Simulation summary

When a Se-on-Br substitution (Se_Br) (site 3 of 3) in monoclinic K2SnBr6 (Se doping level: 8.33%) is calculated with DFT-LDA, the net spin moment of the cell is 1 μB and the largest spin moment on one atom is 0.325 μB.

We ran rev-vdW-DF2 on a neutral F interstitial in Ge4STe3 (space group Cm) (32-atom cell) and found that its theoretical widest gap near the Fermi level is 0.402 eV and its theoretical gap between filled and empty levels is 0.000 eV.

When rhombohedral Sc3AlGa4S12 (space group R3) is calculated with mBJ, the theoretical band gap is 2.16 eV.

We ran DFT (PBEsol) on trigonal Sn3Si5 (space group P3m1) and found that its density of states within about 0.4 eV of the Fermi level is 0.086 states/eV per atom.

When rhombohedral Al3GaH12 (space group R-3m) is calculated with HSE06@PBE, the theoretical band gap is 3.08 eV.

We ran SCAN on the (110) surface of zinc-blende InP (space group F-43m) (10.5 Å thick layer) and found that its ionization energy is 5.42 eV. Measurements on it find an ionisation energy of 5.69 eV ((110) face, photoelectric threshold).

We ran PET-OMAD-S (machine-learned potential) on the (100) surface of orthorhombic NbIrSi (space group Pnma) (9.6 Å thick layer) and found that its surface energy is 3.32 J/m2.

We ran PBE+D4 on an O-on-F substitution (O_F) in tetragonal CdF2 (space group I4/mmm) (6.25% O doping, -1.2% biaxial strain in the (001) plane) and found that its net spin moment of the cell is 1 μB and its largest spin moment on one atom is 0.585 μB.